Simulation summary

VP2 in C2/m, ε_[001] = +1.6%, uniaxial by DFT (r2SCAN) → unit-cell edge length a 8.423 Å, b 3.102 Å, lattice constant c 7.272 Å, D_calc 4.540 g cm⁻³, mean NN distance 2.372 Å, smallest first-neighbour distance of vanadium 2.424 Å; vs experiment: VP2 (C2/m): a = 8.463, b = 3.105, c = 7.169 Å (Rietveld refinement of powder XRD, on the paper's own axes); unstrained VP2 (C2/m): density = 4.557 g/cm³ (X-ray)